Simulation summary

RhSn (P2₁3) / r2SCAN / magnetization M: 0.00 μB per atom
HgMoO4 (C2/c) / r2SCAN / magnetization M: 0.00 μB per atom
BaMgTe₂ (R-3m) / r2SCAN+rVV10 / magnetization M: 0.00 μB per atom
KGe2As2 (R-3m) / r2SCAN+rVV10 / magnetization M: 0.00 μB per atom
NbOCl₃·H₂O (P2₁/m) / r2SCAN / magnetization M: 0.00 μB per atom
Ti₂O₃F₂ (Cmmm) / r2SCAN / magnetization M: 0.00 μB per atom
Mg₆Ni₁₆P₇ (Fm-3m) / r2SCAN / magnetization M: 0.00 μB per atom
LaOI (R-3m) / r2SCAN+D4 / magnetization M: 0.00 μB per atom
RbNbMoO₆ (R3m) / r2SCAN / magnetization M: 0.00 μB per atom
Ag₂GaBSe₄ (Pc) / r2SCAN+rVV10 / magnetization M: 0.00 μB per atom
KBa₂NH₂ (P-3m1) / r2SCAN+D3 / magnetization M: 0.00 μB per atom
MoS₂ (P6₃/mmc) / r2SCAN / magnetization M: 0.00 μB per atom
Li₄CuH₃ (R-3m) / vdW-DF3-opt2 / magnetization M: 0.00 μB per atom
ThRh3B2 (P6/mmm) / r2SCAN+rVV10 (remark: the magnetic order is undecided) / magnetization M: 0.04 μB per atom
PrIr₂Si₂ (P4/nmm) / r2SCAN (remark: 4f moments left out) / magnetization M: 0.00 μB per atom
Bi₃O₂S₂Cl (P4/nmm) / r2SCAN+rVV10 / magnetization M: 0.00 μB per atom
Li2Ge3ON4 (Pca21) / r2SCAN+rVV10 / magnetization M: 0.00 μB per atom
PbBr₂ (Pnnm) / r2SCAN / magnetization M: 0.00 μB per atom
AlI₂Br (C2/m) / r2SCAN+D4 / magnetization M: 0.00 μB per atom
PdAsP (C2) / r2SCAN+rVV10 / magnetization M: 0.00 μB per atom
Tb₂Pd₂In (Immm) / r2SCAN (remark: 4f moments left out) / magnetization M: 0.00 μB per atom; vs measured: Tb2Pd2In (P4/mbm): saturation moment per atom = 3.82 μB (in a saturating field, 2 K, magnetisation up to 14 T along the easy c axis)
CaCu₃Zn₂ (P6/mmm) / r2SCAN / magnetization M: 0.00 μB per atom
MgTcAs (P4/nmm) / r2SCAN (remark: the magnetic order is undecided) / magnetization M: 0.08 μB per atom
RePoS (F-43m) / r2SCAN / magnetization M: 0.00 μB per atom
GaPO₄ (I-4) / HSE06 / magnetization M: 0.00 μB per atom
K₃Ca₂SbO₆ (C2/m) / r2SCAN / magnetization M: 0.00 μB per atom
TcSiP (Cm) / r2SCAN / magnetization M: 0.00 μB per atom
LiCaMgGa (F-43m) / PBEsol / magnetization M: 0.00 μB per atom
Ho₂ZnTiO₆ (P2₁/m) / PBEsol (remark: 4f moments left out) / magnetization M: 0.00 μB per atom
LiLa2Pb (Fm-3m) / PBEsol / magnetization M: 0.00 μB per atom
AlTh₂SiN₅ (Ima2) / r2SCAN / magnetization M: 0.00 μB per atom
LiAlGe (P4/nmm) / PBEsol / magnetization M: 0.00 μB per atom